PdPtSi2 (P21/m), 1 + 1 superlattice | MACE-MPA-0 (machine-learned potential) | volume 15.0 Å³/atom
AgCuPdSn (Pmn21) | DFT (PBE) (remark: doubtful: it includes the strain energy of another functional's geometry) | formation energy -0.14 eV/atom
Cd4SSe2Te (P3m1, trigonal), SL with (m, n) = (2, 2) | r2SCAN meta-GGA | formation energy -0.69 eV/atom
GeSiTaY (Pmc2_1, orthorhombic), SL with (m, n) = (1, 1) | DFT (PBEsol) | volume 18.0 Å³/atom
AlInP2S2Zn2 (R3m, rhombohedral), SL with (m, n) = (1, 1) | DFT (PBEsol) | density 3.911 g/cm³ | mean distance to the nearest neighbour 2.348 Å | lattice constant a 3.919 Å | lattice constant c 38.17 Å | mean distance from In to its 4 nearest neighbours 2.470 Å | mean distance from Al to its 4 nearest neighbours 2.357 Å
platinum dioxide, ultrathin sheet | DFT-LDA | electron affinity 5.28 eV
GeHfO8Zr2 (P1, triclinic), SL with (m, n) = (2, 2) | DFT (PBE) | mean distance from Ge to its 7 nearest neighbours 2.153 Å
Y2TaNbO8 (P2), 1 + 1 superlattice | DFT (PBEsol) | density 6.652 g/cm³ | mean distance to the nearest neighbour 1.973 Å | lattice constant a 5.099 Å | lattice constant b 5.406 Å | lattice constant c 5.283 Å | β of the conventional cell 96.48 °
MnCoPtNi (Pmmm) | DFT (PBE) | formation energy -0.15 eV/atom
lithium gallium selenide (P-3m1, trigonal) | PBE+D3 | volume 19.2 Å³/atom; vs measured: LiGaSe2 (Pna21): volume 22.98 Å³/atom (diffraction)
ScInGaN3 (scandium indium gallium nitride) (Cm, monoclinic) | PET-OMat-S (machine-learned potential) | formation energy -0.70 eV/atom
BiSbSe3, ultrathin sheet | PBE+D3(BJ) (remark: doubtful) | electron affinity 4.89 eV
CaLaPbSn5 (Pmmm), 2 + 2 superlattice | r2SCAN meta-GGA | density of states within about 0.4 eV of the Fermi level 0.429 states/eV per atom
MnPb2Se2Te (P3m1, trigonal) | DFT (PBEsol) | largest spin moment on one atom 4.226 μB
Y2ScInN4 (yttrium scandium indium nitride) (R-3m, rhombohedral), SL with (m, n) = (1, 1) | DFT-LDA | mean electron effective mass 0.39 m_e
SnC (P63mc) | DFT (PBEsol) | mean electron effective mass 0.07 m_e
PtTe (platinum telluride), ultrathin sheet, 2L, θ = 180°, Te atop Te | rev-vdW-DF2 | work function 4.78 eV
tungsten disulfide, ultrathin sheet, double layer, 180° relative rotation, S facing a hollow of the other layer | HSE06@PBE | theoretical band gap 1.98 eV
BiSbSeTe2, ultrathin sheet, 2L, θ = 180°, Te atop Te | GLLB-SC | theoretical smallest direct gap 0.845 eV
Li2Cu2TiS4 (lithium copper titanium sulfide) (Cm, monoclinic), SL with (m, n) = (2, 2) | DFT (PBE) | mean electron effective mass 1.40 m_e
YAl2SiGe (P3m1), 3 + 3 superlattice | DFT (PBEsol) | density 4.052 g/cm³ | mean distance to the nearest neighbour 2.595 Å | lattice constant a 4.204 Å | lattice constant c 19.56 Å | mean distance from Ge to its 4 nearest neighbours 2.528 Å | mean distance from Si to its 4 nearest neighbours 2.504 Å
Pd2SiGe (Pmc21), 1 + 1 superlattice | PET-OMAD-S (machine-learned potential) | shear modulus (Hill average) 52.89 GPa | Young's modulus (Hill average) 141.6 GPa | highest zone-centre vibration of the computed cell 344.9 cm⁻¹ | Poisson's ratio (Hill average) 0.339 | longitudinal speed of sound in a polycrystal 5.030 km/s | transverse speed of sound in a polycrystal 2.482 km/s
Ag-Au-In compound Ag3Au3In2 (P-6m2, hexagonal) | DFT-LDA (remark: doubtful: it includes the strain energy of another functional's geometry) | formation energy -0.11 eV/atom
ordered Al0.5Ga0.5N (P3m1, trigonal), SL with (m, n) = (2, 2) | DFT (PBE) | volume 11.2 Å³/atom